Simulation summary

When Cl5CsRa2 (No. 140) is calculated with HSE, the computed band gap is 6.42 eV.
We ran GGA-PBE on Mn3Sn (P63/mmc) and found that its largest atomic moment is 2.57 μB, its magnetisation is 0.00 T, its size of the spin polarisation at Fermi level is 0.0 % and its lead of parallel spins over the best other order is -54 meV per magnetic atom. In experiments on it, the ordered moment is 3 μB (hexagonal, AB-stacked breathing kagome, for Mn, neutron diffraction).
We ran r²SCAN on δ-AgO5V2 and found that its energy of formation is -2.17 eV/atom.
We ran r²SCAN on BaBi2Ca2 (No. 164) and found that its net moment is 0.00 μB/atom.
When HMgO4Sb (No. 6) is calculated with r²SCAN, the volume is 9.8 Å³/atom.
We ran GGA-PBE on Cs2CuF6 (No. 225) and found that its density is 3.85 g/cm³, its cohesive energy is 3.32 eV/atom and its states at Fermi level is 1.10 per eV per atom.
When Au3Cs2KP2 (No. 166) is calculated with HSEsol, the energy of formation is -0.48 eV/atom.
We ran AFQMC on cohesion (with the RPA's size correction) on As2O5 (No. 15) and found that its cohesive energy by AFQMC is 4.07 eV per atom and its share of the cohesive energy that comes from correlation is 60 %. Measurements on As2O5 (P212121) find a cohesive energy of 4.32 eV per atom.
We ran r²SCAN on Au2Ga2Na (No. 139) and found that its density is 8.99 g/cm³, its energy above competing phases is 23 meV/atom, its cohesive energy is 3.02 eV/atom and its states at Fermi level is 0.31 per eV per atom.
When LuN3W (No. 33) is calculated with r2SCAN+rVV10, the energy of formation is -1.23 eV/atom.
When AsTe2Ti2 (No. 166) is calculated with r2SCAN+rVV10, the net moment is 0.00 μB/atom.
When Be2CaIr4Zn2 (No. 139) is calculated with r²SCAN, the shear modulus is 57.7 GPa and the Young's modulus is 149 GPa.
When F6FeIr (No. 148) is calculated with r²SCAN, the energy of formation is -2.07 eV/atom.
When Hg3O (No. 138) is calculated with the learned potential PET-MAD, at its own relaxed structure and not DFT's, the volume in a learned potential, at its own relaxed structure is 25.03 Å³ per atom, the formation energy in a learned potential, at its own relaxed structures is -0.181 eV per atom and the energy above rivals in a learned potential, at its own relaxed structures is 22 meV per atom.
When GaLiO2 (No. 26) is calculated with r²SCAN, the net moment is 0.00 μB/atom.
We ran optB86b-vdW on K4PdS3 (No. 71) and found that its density is 2.87 g/cm³.
We ran HSE06+D3 on Ca2CuO3 (No. 71) and found that its energy of formation is -2.35 eV/atom.
When CuF7LiV (No. 5) is calculated with r2SCAN+U, the energy of formation is -2.71 eV/atom.
When B2Ir3La (No. 191) (compare: mixture) is calculated with GGA-PBEsol, the band gap in PBEsol is 0.00 eV. Experimentally, it has a band gap of 0 eV (a metal, no gap).
We ran r²SCAN on CuZnGa4S8 (P1) (remark: the magnetic order is undecided) and found that its largest atomic moment is 0.36 μB, its magnetisation is 0.00 T and its lead of parallel spins over the best other order is -1.1 meV per magnetic atom.
When AgF2K (No. 227) is calculated with r2SCAN+rVV10, the volume is 16.2 Å³/atom.
When BaLaNiO4 (I4mm) is calculated with r²SCAN, the mass that the first step gives off as O2 is 2.0 %.
We ran HSE on Bi2Ge2PoTe4 (P3m1) and found that its computed band gap is 0.57 eV.
We ran vdW-DF3-opt2 on monoclinic InSe (C2/m) and found that its volume is 26.4 Å³/atom.